{"compound": "TiSSe", "system": "neutral Se vacancy in a sheet, 36-atom cell, from the pure elements", "method": "GGA-PBEsol", "remark": "doubtful: it includes the strain energy of another functional's geometry", "ΔEf [eV]": 1.4}
{"compound": "cubic RbCdBr3 (rubidium cadmium bromide)", "space_group": "Pm-3m", "method": "rev-vdW-DF2", "G_Hill [GPa]": 12.95, "Young's modulus E in the Hill approximation [GPa]": 33.68, "stiffness matrix element C11 [GPa]": 53.53, "stiffness matrix element C12 [GPa]": 15.51, "stiffness matrix element C44 [GPa]": 9.97, "ν (Hill average)": 0.301}
{"compound": "rhombohedral GeSnC2(11-20) surface", "space_group": "R3m", "system": "3.4 Å film", "method": "WC", "remark": "doubtful: it includes the strain energy of another functional's geometry", "surface energy σ [J/m2]": 1.0}
{"compound": "3C-SiC", "space_group": "F-43m", "method": "r2SCAN meta-GGA", "cell parameter a [angstrom]": 4.355, "calculated density [g/cc]": 3.224, "average nearest-neighbor distance [angstrom]": 1.886, "smallest separation between two non-hydrogen atoms [angstrom]": 1.886, "experimental value": "a = 4.36 Å (3C, 298 K), density 3.2 g/cm³ (β, powder)"}
{"compound": "monoclinic MgZnO2 (magnesium zinc oxide)", "space_group": "Cm", "system": "Cu replacing Zn, under -1.5% of biaxial strain in the (10-10) plane ({211} on the underlying cubic axes), 1 in 9", "method": "GGA-PBEsol", "calculated largest Eg near the Fermi energy [eV]": 0.893, "calculated energy gap between occupied and unoccupied states [eV]": 0.000, "experimental value": "Mg0.5Zn0.5O (alloy): band gap 4.5 eV (film)"}
{"compound": "orthorhombic Li2HOI", "space_group": "Pnma", "method": "GGA-PBE", "calculated Eg (direct) [eV]": 4.380}
{"compound": "monoclinic InScGaAlO6", "space_group": "Cm", "method": "MACE-MPA-0 (machine-learned potential)", "ΔHf [eV atom⁻¹]": -2.6}
{"compound": "CuZn2As2O8", "space_group": "P-1", "system": "(001) surface, 12.6 Å film", "method": "r2SCAN meta-GGA", "surface energy σ [J/m2]": 0.4}
{"compound": "trigonal Sn2Si4C5Ge", "space_group": "P3m1", "system": "neutral Sn vacancy (site 2 of 2), 36-atom cell, from the pure elements", "method": "r2SCAN meta-GGA", "ΔEf [eV]": 3.6}
{"compound": "rutile MgF2", "space_group": "P42/mnm", "system": "S substituting for F, 1 in 16", "method": "GGA-PBEsol", "cell parameter a [angstrom]": 4.761, "c lattice constant [angstrom]": 3.106, "doped-site bond distance d_avg, averaged over the 3 nearest neighbours [angstrom]": 2.360, "relative change in mean atomic volume [%]": 6.730}
{"compound": "monoclinic ScCu2InO4 (scandium copper indium oxide)", "space_group": "C2/m", "system": "(010) facet, 6.5 Å film", "method": "PBEsol+U", "ionization potential (IP) [eV]": 4.8}
{"compound": "face-centered cubic Pa", "method": "r2SCAN meta-GGA", "cell parameter a [angstrom]": 4.651}
{"compound": "rhombohedral TiVO3 (titanium vanadium oxide)", "space_group": "R3c", "method": "r2SCAN meta-GGA", "remark": "not the ground state", "highest spin magnetic moment among all atomic sites [Bohr magnetons]": 2.296}
{"compound": "monoclinic InGaAl8P10 (indium gallium aluminum phosphide)", "space_group": "Pm", "method": "PET-OMat-S (machine-learned potential)", "aggregate compressional wave velocity VP [km/s]": 7.114, "polycrystalline transverse sound velocity [km/s]": 4.061, "Debye temperature (elastic) [K]": 484.1}
{"compound": "monoclinic Cd3Al2SnO8 (cadmium aluminum tin oxide)", "space_group": "Cm", "system": "neutral Cd vacancy (site 2 of 3), 28-atom cell, from the pure elements", "method": "r2SCAN meta-GGA", "remark": "doubtful: it includes the strain energy of another functional's geometry", "ΔEf [eV]": 5.9}
{"compound": "monoclinic W3Ge2Si4(100) surface", "space_group": "C2/m", "system": "6.0 Å film", "method": "r²SCAN+SOC", "N(E) within ~0.2 eV of EF [states/eV per atom]": 0.361}
{"compound": "BiSb3Se2Te4", "system": "Pb substituting for Sb (site 1 of 3) in a sheet, 1 in 6", "method": "GGA-PBEsol", "remark": "doubtful", "substitutional energy [eV]": 0.2}
{"compound": "B20 RuSi", "method": "DFT-LDA", "calculated largest Eg near the Fermi energy [eV]": 0.220, "calculated energy gap between occupied and unoccupied states [eV]": 0.220, "experimental value": "band gap 0.31 eV (activated resistivity)"}
{"compound": "cubic BaSr3S4 (barium strontium sulfide)", "space_group": "Pm-3m", "method": "GGA-PBE", "hole effective mass (harmonic mean over directions) [m_e]": 0.554, "G_Hill [GPa]": 29.81, "Young's modulus E in the Hill approximation [GPa]": 73.78, "maximum zone-centre vibrational frequency of the computational cell [1/cm]": 220.8, "enthalpy of mixing ΔH_mix from the Fm-3m end members SrS and BaS [meV/atom]": 27.19, "ν (Hill average)": 0.237}
{"compound": "NbMo", "space_group": "Pm-3m", "method": "GGA-PBE", "N(E) within ~0.2 eV of EF [states/eV per atom]": 0.589, "avg. Fermi velocity vF [10⁵ m/s]": 8.328}
{"compound": "monoclinic MgTiO3 (magnesium titanium oxide)", "space_group": "C2/m", "method": "GGA-PBE", "cell volume per atom [Å3/atom]": 11, "experimental value": "MgTiO3 (R-3): volume 10.25 Å³/atom (diffraction)"}
{"compound": "hexagonal GaTe", "space_group": "P63/mmc", "system": "sheet, 1 layer", "method": "rev-vdW-DF2", "ionization potential (IP) [eV]": 5.5, "experimental value": "GaTe (C2/m): ionisation energy 4.95 eV"}
{"compound": "RuNi", "space_group": "R-3m", "system": "(10-10) surface, 5.3 Å film", "method": "GGA-PBE", "surface energy σ [J/m2]": 2.5}
{"compound": "layered Li2MnO3", "space_group": "C2/m", "system": "Cd replacing Li (site 2 of 3), 1 in 12", "method": "DFT-LDA", "substitutional energy [eV]": 4.1}